Simulation summary

Crystal  Symmetry  System  Theory  Remark  Net moment [μB/atom]  expt.
inverse Heusler CoFe2Si  -  (001)-plane biaxial strain: +1.5%, cell clamped out of plane  r²SCAN  -  1.39  unstrained CoFe2Si (F-43m): saturation moment per atom 1.22 μB (polycrystal, 5 K, SQUID magnetometry at 5 T)
orthorhombic Pb2Ti3ZrO4  Amm2, No. 38  -  r²SCAN  -  0.26  -
L10 iron platinum  -  -  HSE12s  -  1.89  net moment 1.7 μB/atom
tetragonal AlFeLa2O6  I4/m, No. 87  (001)-plane biaxial strain: +3%, cell clamped out of plane  HISS  not the ground state  0.50  -
triclinic HgMn3Te4  P1, No. 1  +1.5% strain applied along the [010] axis  GGA-PBEsol  -  0.00  -
hexagonal VSTe  P-6m2, No. 187  -  r2SCAN+D3(BJ)+SOC  -  0.38  -
tetragonal NbMoY2Si2  P-4m2, No. 115  -  OFR2  -  0.00  -
tetragonal Al3AgMn2  P4/mmm, No. 123  -  DFT-LDA  -  0.64  -
cubic SnNi2Zr  Fm-3m, No. 225  lattice parameters set to NbNi2Sn values  LAK  -  0.00  -
rhombohedral CrY2N  R-3m, No. 166  -1.5% equibiaxial strain in (0001)  MS-B86bl  -  0.81  -
NbMn4Cd  F-43m  -  HSE  -  2.19  -
orthorhombic Pd8CuCo  Cmmm, No. 65  -  vdW-DF  -  0.40  -
trigonal Co2BaF6  P-31m, No. 162  +2.4% strain applied along the [11-20] axis  AM05+U  -  0.67  -
MnFeF6  R-3  -  r²SCAN  not the ground state  1.12  -
rhombohedral FeVF6  R-3, No. 148  (0001)-plane biaxial strain: +2%, cell clamped out of plane  MS-PBEl  -  0.38  -
tetragonal MnFr2I2Cl4  I4/mmm, No. 139  +1% equibiaxial strain in (001)  r²SCAN  -  0.33  -
monoclinic V2WS5Te  Cm, No. 8  -  HSE06+D3(BJ)  -  0.22  -
L10 PtCo  -  +2% [001] uniaxial strain, lateral dimensions fixed  TM  -  1.14  unstrained PtCo (P4/mmm): net moment 1.2 μB/atom
orthorhombic CrHf2N3  Immm, No. 71  -0.75% equibiaxial strain in (001)  AM05  -  0.37  -
trigonal Ir2SrO6  P-31m, No. 162  -  HSE  -  0.00  -
monoclinic FeC2N2S2  C2/m, No. 12  -  BEEF-vdW  not the ground state  0.57  -
rhombohedral CrRbS2  R3m, No. 160  (10-10)-plane biaxial strain: +2%, cell clamped out of plane  DFT-LDA  -  0.75  -
Cu3Au-type Ni3Pt  -  -  WC  -  0.58  saturation moment per atom 0.415 μB (Cu3Au type, 0 K, ordered state)
cubic PtCo3N  Pm-3m, No. 221  +2% equibiaxial strain in (001)  r2SCAN+rVV10  -  1.13  -